Computed values

[HSE06] Cs4Li3AgTi2Te8 (C2, monoclinic), (001) biaxial strain, ε = -1%: theoretical E_gap = 2.06 eV
[PBEsol+DMFT] FeNi4Cu2 (C2/m, monoclinic): theoretical E_gap = 0.00 eV
[HSE06] InGa2TiP4 (P-42m, tetragonal) (remark: doubtful): theoretical E_gap = 0.81 eV
[r2SCAN] TaCoGe (P42/mmc, tetragonal): theoretical E_gap = 0.00 eV
[GW (G₀W₀@r2SCAN)] Al4PAsSb2 (Cm, monoclinic), uniaxial [001] strain of +3%, laterally clamped: theoretical E_gap = 1.58 eV
[r2SCAN] CsScZnF6 (P312, trigonal): theoretical E_gap = 6.23 eV
[HSE06] PbGaF5 (C2/c, monoclinic): theoretical E_gap = 5.90 eV
[LDA] octachloronaphthalene (P21/c, monoclinic): theoretical E_gap = 2.09 eV
[r2SCAN] In4HgSe3 (P2/c), on the lattice of In4HgTe3: theoretical E_gap = 0.00 eV
[PBEsol] ThCr2Si2-type BaRh2As2 (I4/mmm), +1% uniaxial strain along [001]: theoretical E_gap = 0.00 eV
[HISS] C10H4Br4N2 (Cc, monoclinic), at a pressure of 6 GPa: theoretical E_gap = 4.04 eV
[PBEsol] calcium copper oxychloride (I4/mmm, tetragonal): theoretical E_gap = 0.00 eV [observed: optical gap 2.04 eV (charge-transfer peak in steady-state reflectivity at room temperature)]